Simulation summary

GGA-PBEsol run on BaPbTi2O6 in Pm, -0.5% biaxial strain in the (001) plane finished: electron band mass = 0.74 m0
LAK run on Sn₂BiTaO₆ in R-3, using the Pb₂BiTaO₆ cell parameters finished: direction-averaged hole mass mh (harmonic mean) = 0.651 m0
GGA-PBEsol run on Zn4S2SeTe in P3m1, +1.5% uniaxial strain along [0001] finished: lattice parameter a = 3.941 Å, length of lattice vector c = 13.19 Å, density = 4.979 g/cm³, average nearest-neighbor distance ⟨dNN⟩ = 2.395 Å, shortest Zn–neighbor distance in the first coordination shell = 2.338 Å, maximum first-shell Zn–neighbour separation r_max = 2.638 Å
PET-OMat-S (machine-learned potential) run on AgIn in Pm-3m finished: total energy with respect to the P4/mmm structure = 37.92 meV/atom
LDA run on ZnSiO₃ in R32 (remark: doubtful: it includes the strain energy of another functional's geometry) finished: ΔHf = -2.41 eV/atom [lab value: ZnSiO3 (phase not stated): formation enthalpy = -1262 kJ/mol, or -2.616 eV/atom]
LAK run on Ca₃AsSb in Pmm2, (001) biaxial strain, ε = +1% finished: atomic volume = 37.7 Å^3/atom
HSE06@PBE run on ordered In₀.₇₅Al₀.₂₅N in C2/m, uniaxial strain ε = -1% along [010] finished: computed VBM–CBM gap = 1.31 eV
GGA-PBEsol run on CoCu3Al3 in Imm2 finished: atomic volume = 12.4 Å^3/atom
LDA run on Sn₃SSe₂ in Cmmm finished: atomic volume = 24.9 Å^3/atom
r²SCAN run on Na₂HgI₄ in I-4 finished: lattice parameter a = 6.794 Å, length of lattice vector c = 13.26 Å, density = 4.092 g/cm³, average nearest-neighbor distance ⟨dNN⟩ = 2.906 Å, shortest Na–neighbor distance in the first coordination shell = 3.061 Å, maximum first-shell Na–neighbour separation r_max = 3.081 Å
GGA-PBE run on Pb3Bi2 in P-3m1 finished: atomic volume = 36.6 Å^3/atom
LDA run on YScIn4N6 in Cm finished: computed VBM–CBM gap = 1.27 eV
GFN1-xTB (tight binding) run on ordered In₀.₇₅Ga₀.₂₅N in Pm, +1.2% shear, axes [010] and [100] finished: lowest zone-centre optic mode frequency (negative when imaginary) = 67.38 cm-1
GGA-PBE run on Mg3ScAg4 in Im-3m finished: D(EF) = 0.625 states/eV per atom
GGA-PBE run on TiSnSe4, sheet, +1.2% biaxial strain in its plane (remark: doubtful) finished: density of states within about 0.2 eV of the Fermi energy = 0.227 states/eV per atom
LDA run on ZrWC₂ in P4/mmm finished: lowest zone-centre optic mode frequency (negative when imaginary) = 169.4 cm-1
r²SCAN run on TaC in P-62m finished: density of states within about 0.2 eV of the Fermi energy = 0.556 states/eV per atom
PET-OMAD-S (machine-learned potential) run on Nb₈CN₇ in C2/m, uniaxial strain ε = +1% along [100] finished: strain energy = 1.309 meV/atom, longitudinal stress in uniaxial tension (+) or compression (−) = 3.984 GPa
MACE-MPA-0+D3(BJ) (machine-learned potential) run on CdAl₂SiO₆ in P-3m1 finished: lowest zone-centre optic mode frequency (negative when imaginary) = 59.94 cm-1
GGA-PBE run on CaCuP in P63/mmc (remark: doubtful) finished: density of states within about 0.2 eV of the Fermi energy = 0.071 states/eV per atom
r²SCAN run on AlB₃As₄ in C2/m (remark: doubtful: it includes the strain energy of another functional's geometry) finished: ΔHf = 0.22 eV/atom
PET-MAD-S 1.6 (machine-learned potential) run on HfVCN in R3m finished: ΔHf = -1.22 eV/atom
GGA-PBEsol run on KSrFe₄As₄ in C2/m, uniaxial strain ε = +0.5% along [001] finished: density of states within about 0.2 eV of the Fermi energy = 0.802 states/eV per atom
GGA-PBE run on PtPdSi₂ in Pmc2₁ finished: atomic volume = 15.3 Å^3/atom
GGA-PBE run on GaAlAsSb in P3m1, -0.8% uniaxial strain along [0001] finished: strain energy = 0.635 meV/atom, longitudinal stress in uniaxial tension (+) or compression (−) = -0.898 GPa
GGA-PBE run on rocksalt ScN finished: bulk elastic modulus = 195 GPa [lab value: bulk modulus = 221 GPa (powder, synchrotron XRD in a diamond anvil cell to 53.9 GPa)]
optB88-vdW run on Sb₂Te₃ in Pnma, uniaxial strain ε = +1.2% along [001] (remark: doubtful) finished: direction-averaged hole mass mh (harmonic mean) = 1.647 m0 [lab value: unstrained Sb2Te3 (R-3m): hole mass = 0.34 m_e (lower valence band, pocket principal axis m2)]
LDA run on BN in Fmm2, (010) biaxial strain, ε = +3% finished: computed smallest direct gap = 4.202 eV [lab value: BN (hexagonal (h-BN), P63/mmc): smallest direct gap = 6.4 eV (film, 300 K, photocurrent spectroscopy)]
rSCAN run on ordered TlCl₀.₅I₀.₅, 2D sheet (remark: doubtful) finished: E_vac − E_VBM = 5.17 eV
GGA-PBEsol run on SnSi3C4 in Cm finished: atomic volume = 11.6 Å^3/atom
HSE06@PBE run on ordered Mg₀.₂Cd₀.₈Te in Imm2, (010) biaxial strain, ε = +3.6% finished: computed VBM–CBM gap = 1.18 eV
PBEsol+D3(BJ) run on LaSO in Cmce, uniaxial strain ε = +0.75% along [100] finished: computed smallest direct gap = 1.909 eV